At the HSE06+D3 level, carbon dioxide (CO₂) [Pa3̄] (at 2 GPa) shows a V/N of 13.0 Å³/atom. In the lab, CO2 (Pa-3) at ambient pressure shows a volume of 14.82 Å³/atom (150 K, diffraction).
According to SG4, NaLi₂Zr₃Rh₃Sn₃ [Imm2] (remark: doubtful) has a harmonic average of the effective mass of holes over crystal directions of 0.962 mₑ.
According to HSE06, Y4S5Te [C2/m] has a V/N of 27.7 Å³/atom.
According to HSEsol, Hf₂ZrIr₆Pt₃ [C2/m] (+1.5% biaxial strain in the (001) plane) has a computed E_gap of 0.00 eV.
According to GFN1-xTB (tight binding), titanium(IV) oxide(B) [C2/m] has a computed E_gap of 2.09 eV. As measured, it has a band gap of 3.0 eV (TiO2 (B), n-type).
According to vdW-DF2, 2H-AuAlO2 [P63/mmc] has a formation energy per atom of -2.15 eV/atom.
According to HSE12s, Hf2Zr2C [P-3m1] has a computed E_gap of 0.00 eV.
According to PBEsol, cubic tin(IV) oxide [Pa3̄] (+0.5% uniaxial strain along [111]) has a lowest ω_opt(Γ) (< 0 if imaginary) of 95.10 cm^-1.